DFT results

When D022 TiAl3 (-2% uniaxial deformation along [110]) is calculated with EAM (force field) (remark: doubtful: it relaxed to a cell whose proportions differ from the given one's by over 8%), the atomic volume is 16.6 Å^3/atom. As measured, GeO2 (P42/mnm) at ambient pressure has a volume of 9.23 Å³/atom (diffraction). We ran DFT-PBE on tetragonal GeO2 (at p = 4 GPa) and found that its atomic volume is 9.6 Å^3/atom. Measurements on SiC (P63mc) find a volume of 10.34 Å³/atom (diffraction). When 2H-SiC in P63mc is calculated with PET-MAD-S 1.6 (machine-learned potential), the atomic volume is 10.4 Å^3/atom. In the lab, unstrained In (I4/mmm) shows a volume of 25.49 Å³/atom (diffraction). We ran DFT (LDA) on face-centered tetragonal In (+1.2% uniaxial deformation along [100]) and found that its atomic volume is 24.9 Å^3/atom. When tetragonal YAu2 in I4/mmm, no. 139 is calculated with DFT-PBEsol, the atomic volume is 20.2 Å^3/atom. We ran PET-MAD-S 1.6 (machine-learned potential) on trigonal Zr2P2S in P-3m1, no. 164 and found that its atomic volume is 19.7 Å^3/atom. Measurements on unstrained TiGa3 (I4/mmm) find a volume of 15.67 Å³/atom (diffraction). When D022-TiGa3 (+1% (001) biaxial strain) is calculated with DFT-r2SCAN, the atomic volume is 15.7 Å^3/atom. In experiments on PbS (Fm-3m), the volume is 25.86 Å³/atom (120 K, diffraction). When galena (PbS) in Fm-3m is calculated with LAK, the atomic volume is 28.4 Å^3/atom. We ran DFT-PBEsol on trigonal ScGaN2 in P3m1, no. 156 (+1% (0001) biaxial strain) and found that its atomic volume is 12.8 Å^3/atom. When zinc-blende BeSe in F-43m, no. 216 is calculated with GFN1-xTB (tight binding), the atomic volume is 17.0 Å^3/atom. When orthorhombic SnSiO4 in Cmmm, no. 65 is calculated with DFT-PBEsol, the atomic volume is 9.9 Å^3/atom. As measured, Au (Fm-3m) at ambient pressure has a volume of 16.96 Å³/atom (diffraction). We ran DFT-PBEsol on fcc Au (at p = 3 GPa) and found that its atomic volume is 16.7 Å^3/atom.